{"compound": "beta-MnO2", "space_group": "P42/mnm", "experiment": "MnO2 (lambda, delithiated spinel, Fd-3m): highest zone-centre phonon = 640 cm⁻¹ (powder, ex situ Raman mapping)", "method": "PBEsol, harmonic", "lowest optical phonon at Γ (negative if imaginary) by PBEsol [cm⁻¹]": 125, "highest phonon at Γ without the LO shift by PBEsol [cm⁻¹]": 760, "lowest phonon among the waves that double the cell (negative if imaginary) by PBEsol [cm⁻¹]": 142, "most imaginary phonon (negative, or 0 if there is none) by PBEsol [cm⁻¹]": 0, "top of the phonon spectrum by PBEsol [cm⁻¹]": 760, "mean phonon frequency by PBEsol [cm⁻¹]": 424}
{"compound": "intermetallic Hf3CoIr2Bi3", "space_group": "Imm2", "system": "(010) face, spin-unpolarized", "method": "DFT-r2SCAN", "surface energy [J/m²]": 1.49}
{"compound": "Bi6CdTe4 (bismuth cadmium telluride)", "space_group": "P3m1", "method": "r2SCAN+rVV10", "net magnetic moment [μB per atom]": 0.00}
{"compound": "intermetallic Co3Ni", "space_group": "P63/mmc", "system": "(30-31) face", "method": "DFT-r2SCAN", "work function [eV]": 4.75}
{"compound": "Ru4MoVNb2Li3Ge4", "space_group": "Cm", "system": "temperature: 300", "method": "Boltzmann equation in PET-MAD, on a structure that the potential relaxed and DFT didn't", "share of the lattice thermal conductivity that is tunnelling between modes at 300 K by the Boltzmann equation in a learned potential [%]": 1.74, "share of the heat-carrying phonons' scattering that is by four-phonon collisions at 300 K by the Boltzmann equation in a learned potential [%]": 3.6, "free path beyond which half of the heat is carried at 300 K by the Boltzmann equation in a learned potential [nm]": 60.0, "lattice thermal conductivity along a at 300 K by the Boltzmann equation in a learned potential [W/(m K)]": 12.52, "lattice thermal conductivity along b at 300 K by the Boltzmann equation in a learned potential [W/(m K)]": 12.79, "lattice thermal conductivity along c at 300 K by the Boltzmann equation in a learned potential [W/(m K)]": 14.30}
{"compound": "BeZnTeSe", "space_group": "R3m", "method": "r2SCAN+rVV10", "shear modulus [GPa]": 36, "Young's modulus [GPa]": 91}
{"compound": "Li19Cu2Zn3Si8 (lithium copper zinc silicide)", "space_group": "P-4", "method": "DFT-PBEsol", "net magnetic moment [μB per atom]": 0.00}
{"compound": "BaBr2O6", "space_group": "C2/c", "experiment": "formation enthalpy = -752.7 kJ/mol, or -0.8668 eV/atom (compiled standard thermochemical table)", "method": "DFT-r2SCAN", "formation energy [eV per atom]": -0.75}